Calculated properties

PBEsol predicts that the (010) Ca3MnO4 surface in No. 12 (slab thickness = 8.3 Å) has an IP of 1.98 eV.

PBEsol predicts that the (100) Si2CGe surface in No. 31 (slab thickness = 6.7 Å) has an IP of 4.89 eV.

PBEsol predicts that the (100) InScO3 surface in No. 12 (slab thickness = 11.5 Å) has an IP of 6.19 eV.

PBEsol predicts that the (11-20) surface of Ga3AlN4 in P3m1 (8.0 Å film) has an IP of 5.71 eV.

PBEsol gives the (010) GeSi2N4 surface in No. 11 (slab thickness = 4.4 Å) an IP of 5.95 eV.

PBE+D3(BJ) predicts that a two-dimensional structure of TiSnS4 in No. 10 (1L nanosheet) has an IP of 6.32 eV.

WC predicts that a (11-20) film of KBiS2 (about 10 Å thick, with Na for the outermost K) has an IP of 4.69 eV.

LDA gives the (10-10) surface of wurtzite ZnO in P63mc (11.4 Å film) an IP of 6.15 eV. As measured, the (10-10) surface of ZnO (P63mc) has an ionisation energy of 8 eV ((10-10) face).

vdW-DF-cx predicts that a sheet of Hf2ZrS6 in C2/m (1 layer) has an IP of 6.43 eV.

HSE06@PBE predicts that the (11-20) surface of Zn2SSe in R3m (7.8 Å film) has an IP of 6.60 eV.

PBE gives the (11-20) Ga2S3 surface in No. 167 (slab thickness = 6.2 Å) an IP of 6.17 eV.

LAK predicts that the (001) Pb3Se2Te surface in No. 71 (slab thickness = 19.8 Å) has an IP of 4.58 eV.